DFT results

Compound & Space group & System & Theory & Remark & Result & experiment \\
\hline
Au4Cr & I4/m, #87 & - & DFT (PBE) & - & mean atomic volume 18 A^3/atom & - \\
anticotunnite Na2S & - & Cd at the Na position (Cd_{Na}) (3-fold site), site fraction 1/16 & DFT (PBEsol) & - & substitution energy E_sub 2.0 eV & - \\
TaTiSi4 & F222, #22 & - & DFT (r2SCAN) & - & DOS near EF (about ±0.4 eV) 0.259 states/eV per atom & - \\
Cd & Cmcm & - & MACE-MPA-0 (machine-learned potential) & - & mean atomic volume 23 A^3/atom & Cd (P63/mmc): volume 21.59 Å³/atom (diffraction) \\
zincblende ZnSe & - & (110) face, 10.0-Å-thick slab & HSE06@PBE & - & calculated energy gap 2.8 eV & bulk ZnSe (sphalerite, F-43m): band gap 2.58 eV (at Γ) \\
Ni6Pd3Fe2Mn & Pm, #6 & neutral Fe-on-Pd antisite defect (Fe_{Pd}) (next to 2 Fe, 2 Mn, 6 Ni and 2 Pd), supercell size: 24 atoms & DFT (r2SCAN) & - & DOS near EF (about ±0.4 eV) 0.548 states/eV per atom; spin polarization around the Fermi energy -47.38 %; net magnetic moment of the simulation cell (spin only) 33.27 μ_B; largest single-site spin moment (m_max) 3.728 μ_B & - \\
ZrTiN2 & R-3m & neutral N vacancy, 28-atom cell, from the pure elements & DFT-LDA & doubtful: it includes the strain energy of another functional's geometry & E_f 4.0 eV & - \\
cubic SrF2 & Fm-3m & (111) surface, 6.6 Å film & HSE06@PBE & - & calculated energy gap 8.4 eV & - \\